Compound & Symmetry & Theory & Average volume per atom [Å³/atom] & experiment \\
\hline
brucite MgH2O2 & P-3m1 & PET-MAD-S 1.6+D3(BJ) (machine-learned potential) & 8 & volume 8.20 Å³/atom (diffraction) \\
In3O6Y & Pc & r²SCAN & 13 & - \\